{"compound": "CaAg (100)", "space_group": "Cmcm", "system": "4.1 Å thick", "method": "vdW-DF-C09", "remark": "doubtful", "density of states within about 0.2 eV of the Fermi level [states/eV per atom]": 0.340}
{"compound": "TiWO5 (100)", "space_group": "Pmn21", "system": "7.6 Å thick", "method": "PBE", "remark": "doubtful: it includes the strain energy of another functional's geometry", "surface energy [J/m²]": 0.45}
{"compound": "CdAs2O6", "space_group": "P-31m", "system": "neutral oxygen self-interstitial, 27-atom host supercell, chemical potentials taken from the elemental phases", "method": "PBEsol", "defect formation energy [eV]": 2.20}
{"compound": "ordered Hf0.5Ti0.5O2 (001)", "space_group": "C2/m", "system": "19.5 Å thick", "method": "PBE", "electron affinity [eV]": 5.35}
{"compound": "epsilon-Ag3Sn", "space_group": "Pmmn", "system": "(100) surface, 9.6 Å film", "method": "LDA", "surface energy [J/m²]": 0.87}
{"compound": "Si-I", "method": "PBEsol", "shear modulus (Hill average) [GPa]": 61.21, "Young's modulus (Hill average) [GPa]": 150.8, "elastic constant C11 [GPa]": 156.2, "elastic constant C12 [GPa]": 62.34, "elastic constant C44 [GPa]": 73.15, "Poisson's ratio (Hill average)": 0.232, "experiment": "shear modulus = 66.7 GPa (298 K, Voigt-Reuss-Hill average), Young's modulus = 165 GPa (bulk), C11 = 165.7 GPa (single crystal, 293 K, ultrasonic), C12 = 63.9 GPa (cubic, single crystal, 298 K), C44 = 79.51 GPa (298 K), Poisson's ratio = 0.27 (single crystal, in (100) plane)"}
{"compound": "SrCl2", "system": "(010) film, about 13 Å thick, with Br for the outermost Cl", "method": "PBEsol", "electron affinity [eV]": 2.69}
{"compound": "Sb2AsPF", "space_group": "C2/m", "method": "revPBE+D3(BJ)", "density of states within about 0.4 eV of the Fermi level [states/eV per atom]": 0.180}
{"compound": "rutile RhO2 (001)", "system": "7.7 Å thick", "method": "r2SCAN", "calculated band gap [eV]": 0.00}
{"compound": "TiMoSe2Te2", "space_group": "P3m1", "system": "neutral Te vacancy (next to 3 Ti), 24-atom cell, from the pure elements", "method": "MACE-MPA-0 (machine-learned potential)", "remark": "doubtful: it includes the strain energy of another functional's geometry", "defect formation energy [eV]": 0.84}
{"compound": "YLaSb2Te2", "space_group": "P4mm", "system": "neutral missing antimony atom, 24-atom supercell", "method": "PBE", "remark": "doubtful", "density of states within about 0.4 eV of the Fermi level [states/eV per atom]": 0.277}
{"compound": "CoPd2Ni", "space_group": "P4/mmm", "system": "substitutional copper on the cobalt site, doped with 25% copper", "method": "LDA", "density of states within about 0.4 eV of the Fermi level [states/eV per atom]": 1.397, "spin polarisation near the Fermi level [%]": -59.39, "net spin moment of the cell [μB]": 11.14, "largest spin moment on one atom [μB]": 1.976}
{"compound": "SnGe6Si", "space_group": "P3m1", "system": "neutral Sn vacancy, 32-atom cell, from the pure elements", "method": "PBEsol", "defect formation energy [eV]": 1.63}
{"compound": "CaPd2As2", "space_group": "I4/mmm", "method": "r2SCAN", "lattice constant a [Å]": 4.302, "lattice constant c [Å]": 10.25, "experiment": "a = 4.282, c = 10.088 Å (ThCr2Si2-type, collapsed tetragonal, powder XRD)"}
{"compound": "ScGa2AlO6", "space_group": "R3", "method": "MACE-MPA-0 (machine-learned potential)", "energy of formation [eV per atom]": -2.68}
{"compound": "Sn2SSe", "space_group": "R-3m", "method": "PBEsol", "lattice constant a [Å]": 4.138, "lattice constant c [Å]": 20.20}
{"compound": "GeSi4C", "space_group": "Cm", "method": "PET-MAD-S 1.6 (machine-learned potential)", "bulk modulus [GPa]": 109}
{"compound": "BaYbPBr", "space_group": "R3m", "method": "PBE", "static permittivity": 15.0}
{"compound": "Ti5NbN6", "space_group": "C2/m", "system": "(100) surface, 13.5 Å film", "method": "optB88-vdW", "remark": "doubtful: it includes the strain energy of another functional's geometry", "surface energy [J/m²]": 2.95}
{"compound": "IrCo2", "space_group": "P-3m1", "method": "PBE", "remark": "without LO-TO splitting", "top optical phonon [cm⁻¹]": 281}
{"compound": "MgHgZn2S4", "space_group": "P3m1", "system": "substitutional nitrogen on the sulfur site (next to 1 Hg and 3 Zn), doped with 6.25% nitrogen", "method": "PBEsol", "lattice constant a [Å]": 3.849, "lattice constant c [Å]": 12.98, "mean distance from the doped site to its 4 nearest neighbours [Å]": 2.028, "change in volume per atom [%]": -3.321}
{"compound": "ordered Hf0.5Ti1.5N (010)", "space_group": "Amm2", "system": "10.4 Å thick", "method": "PBE", "work function [eV]": 3.34}
{"compound": "NbWSe2Te2", "space_group": "P-6m2", "system": "neutral missing selenium atom, 24-atom host supercell, chemical potentials taken from the elemental phases", "method": "rVV10", "defect formation energy [eV]": 3.53}
{"compound": "FeIn2S4", "space_group": "Fd-3m", "system": "Co substituting for In, 25% Co", "method": "PBEsol", "density of states within about 0.4 eV of the Fermi level [states/eV per atom]": 0.518, "spin polarisation near the Fermi level [%]": -52.47, "largest spin moment on one atom [μB]": 3.174}